DFT results

LDA run on WPt2SSe5 (space group P3m1, No. 156) finished: density of states within about 0.2 eV of the Fermi level = 0.147 states/eV per atom
SevenNet-l3i5 (machine-learned potential) run on V3AlN2 (space group P63/mmc, No. 194) finished: bulk modulus = 183 GPa
r2SCAN run on HfNbF6 (space group Fm-3m, No. 225), (111) in-plane biaxial strain of +1% finished: volume = 17.7 Å³/atom
HSE06 run on CsYHgSe3 (space group Cmcm, No. 63), uniaxially strained by -0.75% along [010] finished: lattice constant a = 4.280 Å, lattice constant b = 16.15 Å, lattice constant c = 11.11 Å, density = 5.704 g/cm³, mean distance to the nearest neighbour = 2.848 Å, shortest distance from Cs to its first shell of neighbours = 3.663 Å [expt.: CsYHgSe3 (Cmcm): a = 4.223, b = 15.839, c = 10.997 Å (153 K, diffraction, on the paper's own axes); unstrained CsYHgSe3 (orthorhombic, Cmcm): density 5.954 g/cm³ (calculated from X-ray cell)]
vdW-DF-cx run on Zr3W3C5 (space group Cm, No. 8), (001) in-plane biaxial strain of +2% finished: density of states within about 0.4 eV of the Fermi level = 0.391 states/eV per atom
SevenNet-0 (machine-learned potential) run on Hf3Rh2CoAl3 (space group P-62m, No. 189) (remark: doubtful: it relaxed to a cell whose proportions differ from the given one's by over 8%) finished: formation energy = -0.80 eV/atom
LDA run on CdHgZn2S4 (space group P1) (remark: doubtful: it includes the strain energy of another functional's geometry) finished: formation energy = -0.67 eV/atom
HSE06 run on Ir3Si2 (space group P-3m1, No. 164), (0001) in-plane biaxial strain of -1% finished: density of states within about 0.2 eV of the Fermi level = 0.169 states/eV per atom
HSE12s run on Pt3In (space group I4/mmm, No. 139) finished: bulk modulus = 213 GPa
SevenNet-l3i5 (machine-learned potential) run on Ta8AlP3 (space group P422, No. 89) finished: lowest optical phonon at the zone centre (negative if imaginary) = 58.32 cm⁻¹
PBEsol run on Pd3CuSn2Sb6 (space group R-3, No. 148) finished: volume = 22.4 Å³/atom
r2SCAN run on Cr2BiTe6 (space group P-31m), spins alternating (11-20) planes (remark: doubtful: it includes the strain energy of another functional's geometry) finished: energy relative to the ferromagnetic start = 65.72 meV per Cr atom
r2SCAN run on Na2MnSiSe4 (space group P-4, No. 81) (remark: doubtful: it relaxed to a cell whose proportions differ from the given one's by over 8%) finished: formation energy = -0.98 eV/atom
rSCAN run on Lu2S2Te (space group Immm) finished: hole mass (harmonic mean over directions) = 0.334 m_e
r2SCAN run on NaO2I (space group C2/c, No. 15) finished: computed smallest direct gap = 1.113 eV
r2SCAN run on ordered Ta0.5Nb0.5Rh3 (space group P4/mmm, No. 123), (001) in-plane biaxial strain of -3% finished: density of states within about 0.2 eV of the Fermi level = 0.501 states/eV per atom, energy relative to the unstrained cell = 42.50 meV/atom, mean in-plane stress, positive in tension = -16.27 GPa